MEAM (force field) predicts that a (11-20)-oriented trigonal Al2 Mg1 surface [P-3m1] (7.4 Å film) has a γ_surf of 0.72 J m-2.

PBEsol predicts that indium-site lead in alpha′-Ag3In [Pm-3m] (1 in 8) has an average DOS within approximately ±0.4 eV of the Fermi level of 0.325 states/eV per atom.

r2SCAN predicts that a (111)-oriented fluorite-type cobalt disilicide surface [Fm-3m] (9.2 Å film) has a mean nearest-neighbor separation of 2.285 angstrom, a slab thickness between the outermost nuclei of 7.496 angstrom and a separation of the closest pair of atoms of 2.266 angstrom.

PBEsol gives tellurium-site vanadium in rhombohedral Ni3TeO6 (nickel orthotellurate) [R3] (1 in 4) (remark: not the ground state; doubtful) a total magnetization of the cell of 21 Bohr magnetons and a largest atomic spin magnetic moment of 1.546 Bohr magnetons.

PBEsol gives KAgO2 [P21/c] a formation energy of -0.68 eV/atom.

As measured, Ga2O3 (C2/m) has an electron affinity of 4 eV (approximate). r2SCAN predicts that a (0001)-oriented alpha-gallium oxide surface [R-3c] (4.5 Å film) has an electron affinity of 3.44 eV.

MACE-MPA-0 (machine-learned potential) gives the (010) surface of LiCoF4 [P21/c] (4.8 Å film) (remark: not the ground state) a γ_surf of 0.30 J m-2.

PBEsol gives a (100)-oriented orthorhombic Fe1 S1 Se1 surface [Pmn21] (6.9 Å film) (remark: doubtful) a γ_surf of 1.45 J m-2.

In the lab, undoped Hf3 S5 Se1 (alloy, P-3m1) shows a band gap of 1.73 eV (300 K, optical absorption edge). r2SCAN+D3(BJ) gives sulfur-site phosphorus (site 1 of 5) in trigonal Hf3 S5 Se1 [P3m1] (1 in 20) (remark: doubtful) a computed largest E_g near the Fermi energy of 0.615 eV.

Experimentally, In (phase not stated) has a work function of 4.12 eV (polycrystal or average over low-index faces). PBE gives a (001)-oriented fcc indium surface (9.6 Å film) an electron work function of 3.96 eV.

PET-OMAD-S+D3(BJ) (machine-learned potential) predicts that monoclinic S6 Sn2 Ti1 [C2/m] has a G_VRH of 28.61 GPa and a VRH Young's modulus of 71.58 GPa.

r2SCAN predicts that monoclinic Ba1 Pb1 S2 [P21/c] has a volume per atom of 31.2 Å³ per atom.

Measurements on HgTe (F-43m) find an ionisation energy of 5.5 eV (photoelectric threshold). PBEsol predicts that a (110)-oriented zincblende mercury telluride surface (6.9 Å film) has a valence band maximum below the vacuum level of 4.88 eV.

r2SCAN predicts that monoclinic S4 Se2 Sn3 Te2 Ti1 [C2/m] has a mean interatomic distance between tellurium and its 4 nearest neighbouring atoms of 3.047 angstrom and a mean interatomic distance between selenium and its 4 nearest neighbouring atoms of 2.885 angstrom.

PBE+D3(BJ) predicts that a neutral S interstitial in rock-salt MgS [Fm-3m] (32-atom cell, Mg-rich) (remark: doubtful: it includes the strain energy of another functional's geometry) has an E_form of 5.63 eV.

PBEsol gives a (001)-oriented monoclinic Cr1 Mo1 Si2 surface [P21] (9.4 Å film) a mean nearest-neighbor separation of 2.400 angstrom, a slab thickness between the outermost nuclei of 7.733 angstrom and a separation of the closest pair of atoms of 2.353 angstrom.

r2SCAN+D3(BJ)-ATM gives monoclinic As1 S6 Se5 Ta6 [Cm] (far pair) an average DOS within approximately ±0.4 eV of the Fermi level of 0.649 states/eV per atom and a pair interaction energy E_int (negative values indicate attraction) of -0.064 eV.

HSEsol predicts that monoclinic Hf1 O8 Ti2 Zr1 [C2] has a computed energy band gap of 4.00 eV.

PBE predicts that the (0001) surface of corundum-type Ti2O3 [R-3c] (7.0 Å film) has an average DOS within approximately ±0.2 eV of the Fermi level of 1.233 states/eV per atom.

HSE03 predicts that a (11-20)-oriented rhombohedral As2 Ga5 P1 Sb2 surface [R3m] (6.2 Å film) has a computed energy band gap of 0.63 eV.

PET-OMat-S+D3(BJ) (machine-learned potential) gives MgZnCl4 [C2/m] a formation energy of -1.75 eV/atom.

PBEsol predicts that a (100)-oriented C11b Cr2Al surface [I4/mmm] (7.3 Å film) (remark: doubtful) has an electron work function of 3.99 eV.

r2SCAN predicts that a (0001)-oriented beta-tin nitride surface (5.2 Å film) has a γ_surf of 1.85 J m-2.

PBEsol predicts that a (10-11) slab of hexagonal Rb2CO3 (rubidium carbonate) [P63/mcm] (4.1 Å film) has a valence band maximum below the vacuum level of 3.54 eV.